Simulation summary

Q: What does LDA give for the (11-20) surface of Mg3ZnO4 (space group R-3m) (7.5 Å film)?
A: The computed energy gap is 1.19 eV.

Task: estimate the LDA result for a (0001)-oriented surface of trigonal Te (11.9 Å film).
Answer: computed energy gap 0.24 eV
As measured, bulk Te (P3221) has a band gap of 0.33 eV.

Q: What does GGA-PBEsol give for a (100)-oriented surface of NiPtSi2 (space group Pmn2_1, no. 31) (5.2 Å film)?
A: The computed energy gap is 0.00 eV.

Q: What does GGA-PBE give for a (10-10)-oriented surface of Al6C3SeS2 (space group P31m, no. 157) (10.4 Å film)?
A: The computed energy gap is 1.55 eV.

Q: What does GGA-PBEsol give for a (001)-oriented surface of Ta (space group Im-3m, no. 229) (16.4 Å film)?
A: The computed energy gap is 0.00 eV.
As measured, bulk Ta (Im-3m) has a band gap of 0 eV (a metal, no gap).

Task: estimate the PBEsol+D3 result for a (11-20)-oriented surface of ZnCdMgTe3 (space group P3m1, no. 156) (4.5 Å film).
Answer: computed energy gap 2.48 eV

Task: estimate the GGA-PBE result for a (11-20)-oriented surface of CuPtCo (space group P3m1, no. 156) (6.6 Å film).
Answer: computed energy gap 0.00 eV

Q: What does HSE06@PBE give for BiLi3 (space group Immm, no. 71)?
A: The computed energy gap is 0.80 eV.
In the lab, BiLi3 (Fm-3m) shows a band gap of 0.7 eV (thermal gap).

Q: What does HSE give for In6Te5S (space group Cm, no. 8)?
A: The computed energy gap is 0.80 eV.

Task: estimate the HSE06@PBE result for the (11-20) surface of wurtzite ZnS (space group P63mc) (9.5 Å film).
Answer: computed energy gap 3.85 eV
Experiment gives bulk ZnS (2H, P63mc) a band gap of 3.91 eV (2 K, gap at Gamma).

Q: What does HSE give for the (110) surface of ScAlN2 (space group P4/mmm) (10.7 Å film)?
A: The computed energy gap is 2.51 eV.

Q: What does PBE+D3 give for a (11-20)-oriented surface of AlGaNAs (space group R3m, no. 160) (5.4 Å film)?
A: The computed energy gap is 0.34 eV.

Task: estimate the PW91 result for ZrHfGe2Si2 (space group F222, no. 22).
Answer: computed energy gap 0.00 eV

Task: estimate the GGA-PBEsol result for the (11-20) surface of AlCu (space group P-6m2) (8.4 Å film).
Answer: computed energy gap 0.00 eV
In experiments on bulk AlCu (C2/m), the band gap is 0 eV (metallic, no gap).

Task: estimate the HSE result for a nanosheet of W2MoSeS5.
Answer: computed energy gap 2.27 eV

Q: What does GGA-PBE give for Nb2ZrTa3N3 (space group Cm, no. 8)?
A: The computed energy gap is 0.00 eV.